Simulation summary

Crystal & Space group & Case & Theory & Calculated smallest direct gap [eV] & experimental value \\
\hline
wurtzite AlN & P63mc & (10-10) surface, 13.6 Å film & HSEsol & 3.965 & bulk AlN (2H, P63mc): band gap 6.2 eV (direct) \\
Al$_{5}$PAs$_{3}$Sb & R3m & - & HSE & 1.502 & - \\
β-indium monoselenide & - & - & HSE & 1.162 & band gap 1.34 eV (single crystal, 17 K, optical absorption edge) \\
ordered Cd$_{0.5}$Zn$_{0.5}$Se & P3m1 & (11$\bar{2}$0) surface, 8.4 Å film & LDA & 1.751 & bulk Cd0.5Zn0.5Se (alloy, F-43m): band gap 2.1 eV (experimental value quoted from Adachi's 2009 compilation) \\
ZnMg$_{2}$O$_{3}$ & I4/mmm & (001) surface, 12.7 Å film & PBE0@PBE & 5.496 & - \\
InS (indium monosulfide) & C2/m & - & HSE06@PBE & 2.142 & InS (orthorhombic, Pnnm): smallest direct gap 2.58 eV (single crystal, 10 K, optical absorption) \\
Ga$_{3}$Al$_{3}$As$_{4}$Sb$_{2}$ & Cm & - & HSE06@PBE & 1.341 & - \\
9R-ZnS & R3m & - & HSE & 3.305 & ZnS (sphalerite, F-43m): band gap 3.6 eV \\
SiO$_{2}$ (silicon dioxide) & - & (0001)-oriented film, about 7 Å thick, with S for the outermost O & rSCAN & 3.365 & - \\
Ga$_{2}$In$_{2}$P$_{3}$As & R3m & - & HSE & 0.718 & - \\
AlInCdO$_{4}$ & R3m & - & HSE & 2.505 & - \\
scotlandite (lead(II) sulfite) & - & (010) surface, 10.6 Å film & LDA & 3.021 & - \\
Y$_{2}$TeO$_{6}$ & R$\bar{3}$ & (10$\bar{1}$1) surface, 9.8 Å film & HSE06@PBE & 4.797 & - \\
HgCdSTe & P3m1 & (11$\bar{2}$0) surface, 8.7 Å film & HSE & 1.995 & - \\
SnPbO$_{2}$ & P4/nmm & atomically thin sheet, 2 layers & revPBE+D3(BJ) & 2.413 & - \\
galena (lead sulphide) & Fm$\bar{3}$m & (001) surface, 11.8 Å film & LAK & 2.059 & bulk PbS (rocksalt, Fm-3m): smallest direct gap 0.41 eV (300 K) \\
Rb$_{2}$S (rubidium sulphide) & - & (111)-oriented film, about 9 Å thick, with Cs for the outermost Rb & HSE06@PBE & 2.625 & - \\
alpha-cadmium(II) sulfate & - & (100) surface, 13.1 Å film & GGA-PBE & 3.083 & - \\
beta-quartz beryllium fluoride & - & - & GGA-PBEsol & 8.198 & - \\
1T-hafnium diselenide & - & atomically thin sheet, 1 layer & GGA-PBE & 1.533 & bulk HfSe2 (1T, P-3m1): smallest direct gap 2.02 eV (reflectivity) \\
ZnCd$_{2}$Te$_{3}$ & Imm2 & (010) surface, 13.5 Å film & HSE06@PBE & 2.063 & - \\
ordered Cd$_{0.5}$Zn$_{0.5}$Te & P3m1 & (11$\bar{2}$0) surface, 9.0 Å film & HSE06@PBE & 2.437 & - \\
PtSnS$_{2}$Se$_{2}$ & Pm & atomically thin sheet, 1 layer & optB88-vdW & 1.339 & - \\
BN (boron nitride) & Fmm2 & - & rev-vdW-DF2 & 4.497 & BN (hexagonal (h-BN), P63/mmc): smallest direct gap 6.4 eV (film, 300 K, photocurrent spectroscopy) \\
δ-gallium(II) selenide & - & - & HSE & 1.673 & GaSe (P63mc): band gap 3.0 eV (film, 2 layers, 77 K, scanning tunnelling spectroscopy) \\
SiC (silicon carbide) & P$\bar{6}$m2 & (11$\bar{2}$0) surface, 10.8 Å film & GGA-PBEsol & 1.164 & bulk SiC (cubic, F-43m): smallest direct gap 6.0 eV (300 K) \\
2H-zinc(II) selenide & - & (10$\bar{1}$0) surface, 10.4 Å film & GGA-PBE & 1.813 & bulk ZnSe (wurtzite, P63mc): band gap 2.8 eV (300 K, direct) \\
GeSb$_{2}$Se$_{4}$ & R3m & - & HSEsol & 0.534 & - \\
vacancy-ordered double perovskite Cs2PtBr6 & Fm-3m & (110) surface, 15.0 Å film & GGA-PBEsol & 1.308 & bulk Cs2PtBr6 (Fm-3m): optical gap 1.88 eV (powder) \\
MgCl$_{2}$ (magnesium dichloride) & Pmma & atomically thin sheet, 1 layer & TPSS & 4.969 & bulk MgCl2 (R-3m): band gap 7.5 eV (estimated from Cl K X-ray emission and absorption spectra) \\
norsethite MgBaC$_{2}$O$_{6}$ & R$\bar{3}$m & (11$\bar{2}$0) surface, 5.0 Å film & LDA & 3.878 & - \\
AgReO$_{4}$ (silver perrhenate) & I4$_{1}$/a & (001) surface, 11.6 Å film & r²SCAN & 2.580 & - \\